Computed values

According to PW91, rhombohedral BiAlO3 (R3c) (at 10 GPa) has a theoretical electronic band gap of 2.86 eV.
At the GGA-PBEsol level, cubic perovskite KMgF₃ shows a mean atomic volume of 12.7 Å3/atom. Experimentally, KMgF3 (Pm-3m) has a volume of 12.70 Å³/atom (diffraction).
At the GW (G₀W₀@PBE) level, tetragonal Al1 Na1 S2 (I4₁/amd, No. 141) shows a theoretical lowest direct bandgap of 3.730 eV.
According to HSE06@PBE, monoclinic Ca1 Ga4 O7 (C2/c, No. 15) (ε_[001] = -3%, uniaxial) has a theoretical lowest direct bandgap of 4.062 eV.
At the PET-OMat-S (machine-learned potential) level, trigonal Ag6 Se5 Te1 (P3m1, No. 156) shows a mean atomic volume of 26.9 Å3/atom.
According to r²SCAN, a 2D sheet of Cl6 Ge1 Zn1 (remark: doubtful) has an electron band mass of 2.75 m0.
According to Stillinger-Weber (force field), a 2D sheet of Mo2 S4 Se1 Te1 W1 (biaxial in-plane strain ε = -1.5%) has an E_strained − E_unstrained of 5.494 meV/atom and a mean in-plane 2D stress (positive = tensile) of -2.028 N/m.
At the GFN1-xTB (tight binding) level, monoclinic Al1 Ga5 N6 (Cm, No. 8) shows a lowest zone-center optical phonon frequency (negative if imaginary) of 96.41 cm-1.
According to DFT-LDA, tetragonal ordered Ge₂.₅Si₀.₅N₄ (I4̄, No. 82) (biaxially strained by +1.2% in the (001) plane) has a theoretical electronic band gap of 2.24 eV.
At the PBE+D3 level, a 2D sheet of Cd2 Cl6 Zn1 shows a theoretical electronic band gap of 4.01 eV.
According to DFT-LDA, trigonal Se4 Sn1 Ti1 (P3m1, No. 156) (+2.25% uniaxial deformation along [0001], cell otherwise fixed) (remark: without LO-TO splitting) has a highest Γ-point phonon frequency of 273 cm-1.
At the GGA-PBEsol level, tetragonal Cl1 In3 O4 (P4/mmm, No. 123) shows a formation energy per atom of -1.26 eV per atom.
At the GGA-PBE level, LiAlO2 (Cmmm) (on the lattice of LiGaO2) shows a lowest zone-center optical phonon frequency (negative if imaginary) of 121.1 cm-1.
According to GGA-PBE, rhombohedral Ag2 Li7 N3 (R3̄m, No. 166) (remark: doubtful) has a mean clamped-ion dielectric constant of 7.594.
At the GGA-PBE level, monoclinic Al1 O4 Ta1 (C2/m, No. 12) (ε_[010] = -0.5%, uniaxial) shows a harmonic average of the effective mass of holes over crystal directions of 2.857 m0, an E_strained − E_unstrained of 0.305 meV/atom and a σ (uniaxial, tension positive) of -1.403 GPa.
According to GGA-PBE, monoclinic Sc5 Si8 Zr3 (C2, No. 5) has an average distance from the Sc site to its 7 nearest neighbors of 2.813 angstrom.
At the GGA-PBE level, W (Im-3m) shows a mean atomic volume of 16.2 Å3/atom. Measurements on it find a volume of 15.85 Å³/atom (298 K, diffraction).
At the r²SCAN level, YSc2In2N5 (Imm2) (-0.8% biaxial strain in the (001) plane) shows a theoretical lowest direct bandgap of 1.609 eV.
According to AM05, monoclinic I2 O6 Zn1 (P2₁, No. 4) (remark: doubtful: it relaxed to a cell whose proportions differ from the given one's by over 8%) has a theoretical lowest direct bandgap of 2.136 eV.
According to GGA-PBE, hexagonal As2 In1 P1 Zn3 (P6̄m2, No. 187) has a density of states within about 0.2 eV of the Fermi energy of 0.444 states/eV per atom.
At the GGA-PBEsol level, trigonal Hf1 O9 Sr3 Ti2 (P3̄m1, No. 164) shows a mean clamped-ion dielectric constant of 5.574, a long-wavelength refractive index n_∞ averaged over polarisation directions of 2.361 and a linear birefringence (e-ray index minus o-ray index) of -0.008.
According to HSE, Ba2HfTiO6 (Fm-3m) has a theoretical electronic band gap of 3.89 eV. Measurements on BaHf0.5Ti0.5O3 (alloy, amorphous) find an optical gap of 4.6 eV (film, direct allowed transition fit, spectroscopic ellipsometry).
According to GGA-PBEsol, B2 FeCo (Pm-3m) has a density of states within about 0.2 eV of the Fermi energy of 0.760 states/eV per atom, an average Fermi velocity of 3.703 10⁵ m/s, a spin polarization P close to the Fermi level of -59.31 %, a Hill shear modulus of 98.72 GPa, a Young's modulus (Voigt–Reuss–Hill average) of 256.9 GPa and a second-order elastic constant C11 of 290.5 GPa.
At the DFT-LDA level, hexagonal As2 Ca1 Ge1 Zn1 (P6̄m2, No. 187) shows a mean atomic volume of 23.0 Å3/atom.